Computed values

optB86b-vdW run on orthorhombic ordered Ge₀.₂₅Si₀.₇₅O₂ (space group Cmmm), neutral Va_Si center (site 1 of 2), 24-site supercell (remark: doubtful: the moment doesn't fit the electron count, so bands are partly filled on this k-mesh) finished: total spin magnetic moment of the cell = 3.654 μ_B, maximum local spin moment = 0.432 μ_B
PET-OMat-S (machine-learned potential) run on monoclinic ordered Zn₀.₂₅Cd₀.₇₅Se₀.₅S₀.₅ (space group Pm) finished: V/N = 26.3 Å^3/atom
PBE+D3 run on GaTeCl (space group Pnnm), sheet, 1 layer finished: theoretical minimum vertical band gap = 2.502 eV
PET-OMat-S (machine-learned potential) run on MnP-type palladium monogermanide (space group Pnma) finished: V/N = 16.6 Å^3/atom; vs experiment: volume = 15.75 Å³/atom (diffraction)
DFT-PBE run on rock-salt scandium(III) nitride (space group Fm3̄m), neutral Fᵢ center, 32-site supercell finished: theoretical E_LUMO − E_HOMO = 0.000 eV
optB88-vdW run on orthorhombic ordered Sr₀.₅Ca₀.₅H₂ (space group Pmn2₁), (1 0 0) surface, 5.6-Å-thick slab finished: CBM depth below vacuum = 0.91 eV
optB88-vdW run on tetragonal ordered Sn₀.₇₅Si₀.₂₅ (space group P4̄m2) finished: V/N = 32.1 Å^3/atom
revPBE+D3 run on orthorhombic ordered Cd₀.₂₅Hg₀.₇₅I₀.₇₅Br₁.₂₅ (space group Pmm2) finished: theoretical band-gap energy = 1.35 eV
r²SCAN+rVV10 run on Al4P2AsSb (space group Cm), (010) surface, 6.1 Å film finished: CBM depth below vacuum = 5.09 eV
rSCAN run on trigonal SnGe₂SeTe₂ (space group P3m1), (112̄0) surface, 6.3-Å-thick slab (remark: doubtful: it includes the strain energy of another functional's geometry) finished: surface energy σ = 0.34 J m⁻²
MACE-MPA-0 (machine-learned potential) run on monoclinic RuCoSi₄ (space group C2/m) finished: lowest optical phonon frequency at Γ (imaginary shown as negative) = 98.06 1/cm
HSE06@PBE run on orthorhombic stannous selenide (space group Pnma), 2D sheet, number of layers: 3 finished: CBM depth below vacuum = 3.44 eV; vs experiment: SnSe (orthorhombic (GeS-type, Pnma)): electron affinity = 4.03 eV ((100) face, photoemission plus optical absorption)